Computed values

orthorhombic KGeI<sub>3</sub> (space group Pna2<sub>1</sub>, #33) was studied in HSE, where its calculated min. direct gap equals 2.17 eV. Within r²SCAN, ThS (space group P63/mmc) is found to have a smallest principal value of the phonon-limited resistivity tensor at 300 K of 14.70 micro-ohm cm, a maximum-to-minimum directional resistivity ratio of 2.83, a phonon-limited resistivity at 77 K from the Ziman formula (r2SCAN) of 4.85 micro-ohm cm, a r2SCAN phonon-limited TCR at 300 K of 0.356 % per K, a τ<sub>Drude</sub> (300 K, r2SCAN) of 13.9 fs and an unscreened plasma frequency ω<sub>p</sub> from the r²SCAN functional of 3.70 eV. Mn3As2 (space group P21/m) was studied in r2SCAN+rVV10, where its V/N equals 20 Å3/atom. Within r²SCAN, monoclinic BaTi(AsO<sub>4</sub>)<sub>2</sub> (space group C2/m, #12) is found to have a crystallographic density D<sub>x</sub> of 4.33 g/cm^3, a formation energy with respect to competing phases of -19 meV per atom and a cohesive energy of 5.22 eV per atom. Within r²SCAN, monoclinic Ag<sub>2</sub>TaNbO<sub>6</sub> (space group C2/m, #12) is found to have a V/N of 14 Å3/atom. hexagonal NaSrCu<sub>2</sub>P<sub>2</sub> (space group P-6m2, #187) was studied in r²SCAN, where its phonon-limited resistivity at 300 K along the most conductive direction (r2SCAN) equals 10.15 micro-ohm cm, its ratio of the largest to the smallest principal resistivity calculated with r2SCAN equals 91.83, its phonon-limited resistivity at 77 K from the Ziman formula (r2SCAN) equals 1.86 micro-ohm cm, its r2SCAN phonon-limited TCR at 300 K equals 0.39 % per K, its τ<sub>Drude</sub> (300 K, r2SCAN) equals 21.3 fs and its unscreened plasma frequency ω<sub>p</sub> from the r²SCAN functional equals 3.90 eV. Within r2SCAN+rVV10, Ba2La2N3Br (space group R-3m) is found to have a lowest zone-centre optical mode frequency of -146 cm^-1 and a highest zone-centre phonon wavenumber with the longitudinal-optical (LO) correction of 462 cm^-1. Within HSE, tetragonal NaCaP (space group P4/nmm, #129) is found to have a calculated min. direct gap of 2.12 eV. Cs3Ag3P2 (space group R-3m) was studied in r²SCAN, where its V/N equals 32 Å3/atom. Within r²SCAN, trigonal BaBeSi<sub>3</sub>O<sub>8</sub> (space group P3, #143) is found to have an enthalpy of formation of -3.1 eV per atom. In the lab, LiAlSi (F-43m) shows a volume of 17.38 Å³/atom (diffraction). half-Heusler LiAlSi was studied in r²SCAN, where its V/N equals 17 Å3/atom. Within HSE, monoclinic CsSbO<sub>2</sub> (space group C2/c, #15) is found to have a calculated min. direct gap of 3.43 eV. Within r2SCAN+rVV10, orthorhombic AgNb<sub>2</sub>O<sub>4</sub>Br<sub>3</sub> (space group Cmm2, #35) is found to have a crystallographic density D<sub>x</sub> of 5.28 g/cm^3, a cohesive energy of 5.22 eV per atom and a N(E<sub>F</sub>) of 0.114 per eV per atom. Within r2SCAN+rVV10, for the best-conducting or the mean polarisation, tetragonal AgAlCl<sub>5</sub> (space group I-4, #82) is found to have a lowest plasmon energy for the most conductive or the average polarisation of 2.23 eV. Within PBEsol, Reuss's bound at 300 K, Ca4Sb3 (space group I-43d) is found to have a PBEsol Reuss bulk modulus K<sub>R</sub> at 300 K of 39.1 GPa. Within r2SCAN+rVV10, monoclinic Hg<sub>4</sub>TaCl<sub>6</sub> (space group C2/m, #12) is found to have a lowest principal plasma energy of 0.46 eV, a solar absorptance of a flat surface of 46 %, a localised surface plasmon Q factor (−ε<sub>1</sub>/ε<sub>2</sub>) for 633 nm light of 0.61, a power reflection coefficient at 633 nm of 57 %, a T<sub>vis</sub> (daylight, 10 nm thick film) of 85 % and a ΔR between polarizations at 633 nm of 56 points. Within HSE, orthorhombic Cu<sub>2</sub>WSe<sub>4</sub> (space group Pma2, #28) is found to have a calculated band gap of 1.6 eV. Within r2SCAN+rVV10, monoclinic Pb<sub>2</sub>(NO<sub>3</sub>)F<sub>3</sub> (space group Cm, #8) is found to have a crystallographic density D<sub>x</sub> of 6.98 g/cm^3, a formation energy with respect to competing phases of 36 meV per atom and a cohesive energy of 4.07 eV per atom. NaAgAs2S4 (space group C2) was studied in r²SCAN, where its crystallographic density D<sub>x</sub> equals 3.96 g/cm^3, its formation energy with respect to competing phases equals 33 meV per atom and its cohesive energy equals 3.10 eV per atom. tetragonal TaVH<sub>3</sub> (space group P4/nmm, #129) was studied in r²SCAN, where its enthalpy of formation equals -0.2 eV per atom. monoclinic MgBe<sub>2</sub>F<sub>6</sub> (space group C2, #5) was studied in r²SCAN, where its crystallographic density D<sub>x</sub> equals 2.26 g/cm^3, its formation energy with respect to competing phases equals 65 meV per atom and its cohesive energy equals 5.17 eV per atom. Within r2SCAN, static, by perturbation theory, orthorhombic KVO<sub>3</sub> (space group Amm2, #38) is found to have a static powder d<sub>eff</sub> of 9.32 pm/V and a static SHG d<sub>max</sub> (parallel polarizations) of 16.56 pm/V. Within r2SCAN+rVV10, SrSn2 (space group Cmcm) is found to have a V/N of 32 Å3/atom. Within r²SCAN, tetragonal LiTiPd<sub>2</sub> (space group P4/mmm, #123) is found to have a V/N of 14 Å3/atom. tetragonal Rb<sub>2</sub>SnTe<sub>5</sub> (space group I4/mcm, #140) was studied in r2SCAN+rVV10, where its maximum eigenvalue of the hole effective-mass tensor equals 1.75 m_e, its VB1–VB2 splitting at the VBM equals 0.19 eV, its smallest splitting between the lowest and next conduction bands near the conduction band minimum equals 0.15 eV, its minimum energy spacing between the highest and second-highest valence bands near the band edge equals 0.04 eV and its electron Fermi surface complexity factor equals 1.3. rhombohedral SrAl<sub>2</sub>Sb<sub>2</sub> (space group R-3m, #166) (temperature: 300, grain: 50) was studied in Boltzmann equation in PET-MAD, on a structure that the potential relaxed and DFT didn't, where its isotropic average of the lattice thermal conductivity κ<sub>l</sub> at 300 K from MLP-based BTE calculations equals 7.99 W/m·K, its largest eigenvalue of the κ<sub>l</sub> tensor at 300 K (MLIP + BTE) equals 8.90 W/m·K, its lattice thermal conductivity along the least conductive direction at 300 K (BTE, machine-learned potential) equals 6.17 W/m·K, its κ<sub>L</sub>,max/κ<sub>L</sub>,min at 300 K (MLIP, BTE) equals 1.44, its average isotopically pure lattice thermal conductivity at 300 K (BTE, machine-learning potential) equals 8.06 W/m·K and its average phonon linewidth as a percentage of frequency at 300 K from a BTE calculation with a machine learning potential (MLP) equals 0.9 %. In the lab, Bi4S3 (R-3m) shows a density of 7.97 g/cm³ (ikunolite). ikunolite (Bi<sub>4</sub>S<sub>3</sub>) was studied in r2SCAN+rVV10, where its crystallographic density D<sub>x</sub> equals 7.76 g/cm^3, its formation energy with respect to competing phases equals 42 meV per atom, its cohesive energy equals 3.06 eV per atom and its N(E<sub>F</sub>) equals 0.12 per eV per atom. Within r2SCAN+rVV10, averaged at 300 K, RbFeSe2 (space group C2/c) is found to have a ⟨m<sub>h</sub>*⟩ of 1.09 m_e. Within r²SCAN, rhombohedral Zr<sub>4</sub>C<sub>2</sub>S<sub>3</sub> (space group R3m, #160) is found to have a calculated band gap of 0.0 eV. Within at 0 K, r2SCAN+rVV10, defect chalcopyrite HgAl<sub>2</sub>Te<sub>4</sub> is found to have a largest component of the clamped Pockels tensor of 7.15 pm/V, a largest n³r at constant strain of 169.9 pm/V and a best-direction ratio of clamped n³r to the dielectric constant along the field of 14.16 pm/V. trigonal ThAu<sub>2</sub>P<sub>2</sub> (space group P-3m1, #164) was studied in r²SCAN, where its V/N equals 21 Å3/atom. KSnP (space group P63mc) was studied in DD-r2SCANH with spin-orbit coupling, where its DD-r²SCANH E<sub>g</sub>(min. direct) − E<sub>g</sub>(fundamental) equals 0.13 eV.